First-principles data

tetradymite-type Bi2Se2Te, external pressure of 6 GPa; MN12-L; theoretical Eg: 0.87 eV [measured: Bi2Se2Te (alloy, R-3m) at ambient pressure: band gap 0.25 eV (ARPES at 10-80 K)]